MoSSe (space group P-3m1) was studied in PBE0@PBE, where its computed energy band gap equals 1.68 eV. As measured, MoSSe (P3m1) has an optical gap of 1.78 eV (film, 1 layer, 0 K, photoluminescence of the neutral exciton).
Li2TaNbO6 (space group R-3) (uniaxially strained by +3% along [11-20], zero transverse strain) was studied in PET-MAD-S 1.6 (machine-learned potential), where its energy relative to the unstrained structure equals 7.589 meV atom⁻¹ and its uniaxial stress (tension positive) equals 7.582 GPa.
SrCdSbF (space group P4/nmm) was studied in HSE06@PBE, where its computed smallest direct gap equals 1.363 eV.
ZnLa2O4 (space group I4/mmm) (strained +3.38% in shear between [110] and [001]) was studied in GGA-PBE, where its hole effective mass m_h* harmonically averaged over directions equals 0.678 m₀.